crystal & space group & case & method & volume per atom [A^3/atom] & experiment \\
\hline
K$_{2}$OsBr$_{6}$ (dipotassium hexabromoosmate) & Fm$\bar{3}$m & uniaxial strain ε = -2% along [111] & MACE-MPA-0 (machine-learned potential) & 33.4 & unstrained K2OsBr6 (Fm-3m): volume = 30.35 Å³/atom (diffraction) \\
Ag3In & I4/mmm & -0.8% uniaxial strain along [001] & mBEEF & 18.3 & unstrained Ag3In (Pm-3m): volume = 17.79 Å³/atom (diffraction) \\
Mo$_{5}$Ti$_{3}$ & Pbam & - & PET-MAD-S 1.6 (machine-learned potential) & 16.0 & - \\
Ag5Al4 & Immm & +2.4% biaxial strain in the (010) plane & PBEsol & 16.4 & - \\
rutile SnO2 & P42/mnm & - & rigid-ion Morse (force field) & 12.0 & volume = 11.97 Å³/atom (diffraction) \\
WC & P63/mmc & - & BEEF-vdW & 10.6 & WC (P-6m2): volume = 10.38 Å³/atom (300 K, diffraction) \\
Ca$_{4}$As$_{2}$HBr & R$\bar{3}$m & R$\bar{3}$m-type order, 20% pairs of dissimilar atoms & PET-OMat-S (machine-learned potential) & 26.9 & - \\
Ir$_{4}$LaCaAs$_{4}$ & P4/mmm & +3% isotropic strain within the (001) plane & r²SCAN & 19.8 & - \\